Computed values

r²SCAN run on CaAg₃Au₂ [No. 44] finished: heat of formation = -0.32 eV/atom
r²SCAN run on Sr₃SiO [No. 74] finished: atomic volume = 25.6 Å³ per atom [measured: Sr3SiO (Pnma): volume 25.54 Å³/atom (diffraction)]
r2SCAN-L run on Ga₅Sb₃Se₃ [No. 25] finished: computed VBM–CBM gap = 0.34 eV
GGA-PBEsol run on ScAu₄Al [No. 216] finished: density of electronic states g(E) within roughly 0.2 eV on either side of the Fermi level = 0.310 states/eV per atom, polycrystalline shear modulus in the Voigt-Reuss-Hill approximation = 34.64 GPa, Hill-averaged Young's modulus = 95.91 GPa, elastic constant C11 = 164.2 GPa, elastic constant C12 = 125.5 GPa, elastic constant C44 = 51.17 GPa
B3LYP run on Mg₂FeH₆ (magnesium iron hydride) [No. 225] finished: computed minimum vertical band gap = 4.583 eV
GGA-PBEsol run on K₄IClBr₂ [No. 82] finished: lowest zone-centre optic mode frequency (negative when imaginary) = 31.69 cm-1, orientationally averaged electronic relative permittivity ε_r,∞ = 2.120, long-wavelength index of refraction (isotropic average) = 1.456, optical anisotropy Δn (n_e − n_o) = -0.002
MACE-MPA-0 (machine-learned potential) run on Mg₅Pd [No. 123] finished: heat of formation = -0.25 eV/atom
PET-OMAD-S (machine-learned potential) run on LuCuSn [No. 194] finished: lowest zone-centre optic mode frequency (negative when imaginary) = -102.6 cm-1
PET-OMat-S (machine-learned potential) run on Ti₂NiSi₂ [No. 127] finished: lowest zone-centre optic mode frequency (negative when imaginary) = 122.0 cm-1
PET-OMAD-S (machine-learned potential) run on KBiSSe [No. 160] (remark: without LO-TO splitting) finished: highest Γ-point phonon frequency = 222 cm-1
AM05 run on CaF₂ (calcium fluoride) [No. 225], strained +1.12% in shear between [110] and [001] (remark: without LO-TO splitting) finished: highest Γ-point phonon frequency = 318 cm-1 [measured: unstrained CaF2 (fluorite, Fm-3m): highest zone-centre phonon 320 cm⁻¹ (Raman spectroscopy)]
GGA-PBEsol run on Ga5Sb3Te3 [Pmm2] finished: heat of formation = -0.18 eV/atom
GGA-PBEsol run on SrAu₄In [No. 216] finished: density of electronic states g(E) within roughly 0.2 eV on either side of the Fermi level = 0.575 states/eV per atom, polycrystalline shear modulus in the Voigt-Reuss-Hill approximation = 21.30 GPa, Hill-averaged Young's modulus = 59.64 GPa, elastic constant C11 = 118.3 GPa, elastic constant C12 = 90.07 GPa, elastic constant C44 = 28.09 GPa
PET-OMAD-S (machine-learned potential) run on Hf₃Rh₆Zn₂Ga [No. 71], under 15 GPa finished: atomic volume = 13.9 Å³ per atom
r²SCAN run on 2H-gold, hcp (A3) input geometry finished: resistivity–mean free path product in the basal plane = 8.219 10⁻¹⁶ Ω m², (ρλ)_c = 8.944 10⁻¹⁶ Ω m²
B3LYP run on MgZn₅O₆ [No. 164], uniaxially strained by -0.5% along [0001] finished: computed minimum vertical band gap = 3.554 eV